First-principles data

crystal  symmetry  observed  functional  cell volume per atom [Å3/atom]
NdB<sub>4</sub>  P4/mbm  volume = 10.56 Å³/atom (diffraction)  vdW-DF3-opt2  10.7